C₂₈H₃₀O₂S₂ (P1̄), under 2 GPa
functional: HSE06+D3
a-axis length: 4.712 angstrom
b: 7.661 angstrom
c-axis lattice parameter: 14.60 angstrom
ρ_calc: 1.482 g/cm³
mean nearest-neighbor separation: 1.164 angstrom
min. O–1NN distance: 1.217 angstrom
experiment: C28H30O2S2 (P-1): a = 5.118, b = 7.873, c = 15.815 Å (single crystal, 293 K, single-crystal X-ray diffraction, on the paper's own axes)

Ga₃B₄N₆As (R3m), in the Al₃B₄N₆As lattice
functional: r2SCAN meta-GGA
density of states within about 0.4 eV of the Fermi energy: 0.038 states/eV per atom